Simulation summary

When Si2N2O (Cmc2_1, No. 36) (+2% uniaxial strain along [100], other dimensions held) is calculated with DFT (PBE), the electron effective mass m* is 0.45 m_0.
When Nb2VN3 (P-3m1, No. 164) (at 1.5 GPa) is calculated with DFT (PBE), the electronic density of states near the Fermi level (within about 0.2 eV) is 0.601 states/eV per atom.
When Al2AsP (P-4m2, No. 115) (-1.5% uniaxial strain along [001]) is calculated with PET-OMAD-S (machine-learned potential), the E(ε) − E(0) is 0.981 meV/atom and the uniaxial stress σ (positive in tension) is -0.979 GPa.
We ran PET-OMat-S (machine-learned potential) on Si4C3Ge (Pmm2, No. 25) (remark: doubtful: it includes the strain energy of another functional's geometry) and found that its enthalpy of formation is 0.33 eV atom⁻¹.
When InGa2Al3N6 (Cm, No. 8) is calculated with mBJ, the theoretical VBM–CBM gap is 3.57 eV.
We ran DFT (PBE) on LiI (Fm-3m, No. 225) (remark: without LO-TO splitting) and found that its maximum zone-center phonon frequency (no LO-TO splitting) is 118 cm^-1. In experiments on LiI (Fm-3m), the highest zone-centre phonon is 144 cm⁻¹ (film, far-infrared transmission).
When CrMn2AsO7 (Cm, No. 8) is calculated with PBE+U, the V/N is 12.7 Å³/atom.
When a sheet of BiSbSeTe2 (+4% biaxial strain in its plane) is calculated with rVV10, the electron effective mass m* is 0.08 m_0.
When Pd2FeCo (Pmm2, No. 25) (on the lattice of Mn2FeCo) is calculated with DFT-LDA, the theoretical VBM–CBM gap is 0.00 eV.
When Ni2PCl (P3m1, No. 156) is calculated with DFT (PBEsol), the electronic density of states near the Fermi level (within about 0.2 eV) is 0.923 states/eV per atom, the DOS spin polarization near EF is -44.21 % and the largest atomic spin magnetic moment is 0.403 μ_B.
We ran PET-OMAD-S+D3(BJ) (machine-learned potential) on CdZnSe2 (R3m, No. 160) (-1% biaxial strain in the (0001) plane) and found that its min. optical phonon freq. at Γ (imag. as negative) is 37.83 cm^-1.
When zinc-blende GaAs (F-43m) is calculated with BLYP, the Voigt–Reuss–Hill shear modulus is 38.07 GPa, the isotropic Young's modulus in the Voigt–Reuss–Hill (VRH) scheme is 91.72 GPa, the stiffness matrix element C11 is 88.49 GPa, the stiffness matrix element C12 is 33.43 GPa and the stiffness matrix element C44 is 47.29 GPa. In the lab, it shows a shear modulus of 46.6 GPa, a Young's modulus of 120 GPa (zincblende), a C11 of 118.8 GPa (zinc blende), a C12 of 53.4 GPa (300 K) and a C44 of 59.4 GPa (zinc blende).
We ran DFT-LDA on a 2D form of MoSeTe (-0.75% biaxial strain in its plane) (remark: doubtful) and found that its E_vac − E_CBM is 4.98 eV.
When GeSi2 (Cm, No. 8) is calculated with DFT-LDA, the V/N is 20.2 Å³/atom.
We ran MACE-MPA-0 (machine-learned potential) on Ba2MnVSb4 (I-4m2, No. 119) (remark: not the ground state) and found that its V/N is 30.6 Å³/atom.
When MgHfZr2 (Pmm2, No. 25) (at 6 GPa) is calculated with DFT (PBEsol), the unit-cell edge length a is 3.000 Å, the b is 5.070 Å, the cell parameter along the c axis is 5.391 Å, the mass density is 7.801 g/cm³, the average nearest-neighbor distance is 3.000 Å and the minimum distance from Zr to its nearest neighbors is 3.000 Å.